Calculated properties

wurtzite AlAs (space group P6₃mc, #186) | PBE | formation energy: -0.48 eV/atom; vs experiment: AlAs (cubic, F-43m): formation enthalpy -116.3 kJ/mol (298 K)
MgAgSb (space group I-4m2), neutral Ag-on-Mg antisite, under +1.2% of biaxial strain in the (001) plane, 24-atom cell | PBEsol | density of states within about 0.4 eV of the Fermi level: 0.193 states/eV per atom
1T-SnSe2 (space group P-3m1), sheet, 1 layer | PBEsol+D3 | calculated smallest direct gap: 1.113 eV; vs experiment: bulk SnSe2 (CdI2 type, P-3m1): smallest direct gap 1.97 eV (single crystal, 77 K, allowed direct transitions, optical absorption edge)
As1 Ru1 (space group Pnma, #62), (001) facet, 6.3 Å film | PBEsol | work function: 4.99 eV
Al1 Cd3 Mg3 (space group Cm, #8) | PET-OMat-S (machine-learned potential) | shear modulus (Hill average): 13.21 GPa | Young's modulus (Hill average): 35.81 GPa | highest zone-centre vibration of the computed cell: 240.6 cm⁻¹
Al2InP2As (space group Cm) | PBE | density: 3.609 g/cm³ | mean distance to the nearest neighbour: 2.436 Å | lattice constant a: 21.04 Å | lattice constant b: 4.043 Å | lattice constant c: 7.014 Å | β of the conventional cell: 109.4 °
Pt2GeSi (space group P21/m), As substituting for Ge, 12.5% As | PBE | lattice constant a: 5.740 Å | lattice constant b: 3.689 Å | lattice constant c: 6.134 Å | mean distance from the doped site to its 8 nearest neighbours: 2.749 Å | change in volume per atom: 0.527 %
Al1 Ga1 O4 Rb2 (space group I4̄m2, #119) | PBE (remark: doubtful: it includes the strain energy of another functional's geometry) | energy of mixing from RbAlO2 and RbGaO2 in the Fd-3m structure: -1.782 meV/atom
In6Se3Te2S (space group Cm), sheet, 2 layers | HSE06@PBE (remark: doubtful) | ionization energy: 5.63 eV
Cd1 O6 Sn5 (space group Pm, #6) | PBE+D3(BJ) | formation energy: -1.27 eV/atom
As1 Li1 Se2 (space group Cc, #9), (010) facet, 8.1 Å film | PBE0@PBE | calculated band gap: 1.97 eV; vs experiment: bulk As1 Li1 Se2 (Cc): band gap 1.11 eV (powder)
Nb1 Si4 Ti1 (space group F222, #22), Hf replacing Ti, 1 in 6 | SevenNet-l3i5 (machine-learned potential) | substitution energy: 0.08 eV
ordered SnS₀.₅Se₀.₅ (space group Pmn2₁, #31), (100) facet, 8.2 Å film | vdW-DF | electron affinity: 4.12 eV
Al3 As2 In3 P1 Sb3 (space group Cm, #8) | MACE-MPA-0+D3(BJ) (machine-learned potential) | longitudinal speed of sound in a polycrystal: 4.294 km/s | transverse speed of sound in a polycrystal: 2.165 km/s | elastic Debye temperature: 238.9 K
Ag3 In2 Sn1 (space group P4/mmm, #123), Li replacing Ag (next to 4 Ag and 8 In), 8.33% Li | LAK | density of states within about 0.4 eV of the Fermi level: 0.303 states/eV per atom
ordered PtS₀.₅Se₁.₅ (space group P3m1, #156), neutral Se-on-S antisite, 24-atom cell | PBE+D3(BJ) | density of states within about 0.4 eV of the Fermi level: 0.238 states/eV per atom